AuTaO$_3$ in #167; PBEsol+U; volume 12 Å³ per atom
gamma-TiAl in #123; DFT-PBEsol; volume 16 Å³ per atom
HfMnAuRh in #216; PET-OMat-S (machine-learned potential); volume 17 Å³ per atom
wurtzite MgTe, +1.5% isotropic strain within the (0001) plane; LAK; volume 35 Å³ per atom [experiment: unstrained MgTe (P63mc): volume 33.00 Å³/atom (diffraction)]
Al4NP3 in Amm2, +1.5% biaxial strain in the (001) plane; PET-OMAD-S (machine-learned potential); volume 18 Å³ per atom
In$_2$SeBr$_4$ in #139; hybrid DFT (HSE06); volume 36 Å³ per atom
V$_2$CSi in #31; DFT (r2SCAN); volume 12 Å³ per atom
KNaZnO$_2$ in #15; DFT-PBEsol; volume 15 Å³ per atom [experiment: KNaZnO2 (P21/c): volume 15.13 Å³/atom (diffraction)]
ScTiAg in #129; DFT (LDA); volume 18 Å³ per atom
NbPtGa in F-43m; DFT (r2SCAN); volume 18 Å³ per atom
Mg$_4$PtAu$_3$Sb$_4$ in #215; DFT (r2SCAN); volume 22 Å³ per atom
chalcopyrite-type CuPN$_2$; r²SCAN+rVV10; volume 9 Å³ per atom
InAl4N2P3 in R3m, +3% biaxial strain in the (10-10) plane; HISS+SOC; volume 18 Å³ per atom
Ti3VNiZn in Imm2; DFT (r2SCAN); volume 15 Å³ per atom
Sr$_2$Pd$_2$Ag in #71; DFT-PBEsol; volume 24 Å³ per atom
ordered Mg$_{0.25}$Cd$_{0.75}$S in #215, -2.4% isotropic strain within the (001) plane; DFT-PBEsol; volume 24 Å³ per atom